Computed values

[HSE06+D3(BJ)] RuInI₆ (space group C2), nanosheet, 1 layer: calculated band gap = 1.3 eV
[HSE12s] (112̄0) LaNiCuGa surface (space group R3m), 6.3 Å film: calculated band gap = 0.0 eV
[hybrid DFT (HSE06)] Sr2Ni4GeSi (space group P-3m1): calculated band gap = 0.0 eV
[hybrid DFT (HSE06)] (010) Hf₂O surface (space group Pnnm), 8.5 Å film: calculated band gap = 0.0 eV
[HSEsol+SOC] Sc₃HfCu₂ (space group P4/mmm): calculated band gap = 0.0 eV
[HSE12s] (101̄0) Nb₁₀Ge₇ surface (space group P3̄1m), 13.4 Å film: calculated band gap = 0.0 eV
[hybrid DFT (HSE06)] Zr₂PdAl (space group P4/mmm): calculated band gap = 0.0 eV
[DFT-PBEsol] (100) IrZn₈ surface (space group I4/mmm), 16.3 Å film: calculated band gap = 0.0 eV
[DFT (r2SCAN)] (101̄0) Mg₃Ir₂PdIn₃ surface (space group P6̄2m), 13.3 Å film: calculated band gap = 0.0 eV
[hybrid DFT (HSE06)] (001) Au₅Zn₂Al₂ surface (space group C2/m), 10.4 Å film: calculated band gap = 0.0 eV
[hybrid DFT (HSE06)] PdAu₆Al (space group Fmmm): calculated band gap = 0.0 eV
[PBEsol+SOC] (0001) Au₂Cu₃ surface (space group R3̄m), 10.7 Å film: calculated band gap = 0.0 eV
[mTASK] BrI (space group Cmcm): calculated band gap = 1.9 eV
[optB88-vdW] (110) Hf₂MnRh surface (space group P4/mmm), 6.7 Å film: calculated band gap = 0.0 eV
[hybrid DFT (HSE06)] (100) Ti₂ZnSn surface (space group I4/mmm), 8.0 Å film: calculated band gap = 0.0 eV
[hybrid DFT (HSE06)] δ-Pd2Al3 (space group P-3m1), (10-10) surface, 10.9 Å film: calculated band gap = 0.0 eV
[hybrid DFT (HSE06)] (110) Rh₂ZnGe surface (space group Fm3̄m), 4.2 Å film: calculated band gap = 0.0 eV
[hybrid DFT (HSE06)] LaAuGaAl2, (100) film, about 9 Å thick ({100} on the underlying tetragonal axes), with Sn for the outermost Al: calculated band gap = 0.0 eV
[hybrid DFT (HSE06)] (101̄0) Ru₅Ir surface (space group P6̄2m), 4.0 Å film: calculated band gap = 0.0 eV
[DFT-PBEsol] (101̄0) W₃Mo₃Al₂ surface (space group R32), 10.1 Å film: calculated band gap = 0.0 eV
[OFR2] NbCrMo (space group Imma): calculated band gap = 0.0 eV
[HSE06+D3(BJ)] HfSnSSe₃ (space group Pm), nanosheet, 2 layers: calculated band gap = 0.5 eV
[hybrid DFT (HSE06)] (112̄0) BeZn₄S₃Te₂ surface (space group R3m), 3.9 Å film: calculated band gap = 3.8 eV
[hybrid DFT (HSE06)] (001) Mg₂SiO₄ surface (space group Fddd), 8.1 Å film: calculated band gap = 4.9 eV; vs measured: bulk Mg2SiO4 (forsterite, Pnma): band gap 8.8 eV (298 K, approximate value)
[DFT-PBEsol] (110) TiPt₂CuAl₂ surface (space group P2/m), 7.5 Å film: calculated band gap = 0.0 eV
[hybrid DFT (HSE06)] (101) TiNb₂Ru₃ surface (space group P4/mmm), 11.6 Å film: calculated band gap = 0.0 eV
[optB88-vdW] AgPd₅Al₉ (space group R3): calculated band gap = 0.0 eV
[HSE06+D3(BJ)] HfTaS2Se2 (space group C2/m), sheet, 4 layers: calculated band gap = 0.0 eV
[hybrid DFT (HSE06)] YAuGe (space group Cmc2₁): calculated band gap = 0.0 eV; vs measured: YAuGe (P63mc): band gap 0 eV (a metal, no gap)
[PBEsol+D3(BJ)] Al₅Ga₃Sb₄As₄ (space group Cm): calculated band gap = 0.2 eV
[LAK] Hf4Ir3RhAs4 (space group P-43m) (remark: doubtful: the gap is so narrow that the bands may be crossed or inverted): calculated band gap = 0.0 eV
[WC] Cs₂PdH₄ (space group P4₂/mnm): calculated band gap = 3.1 eV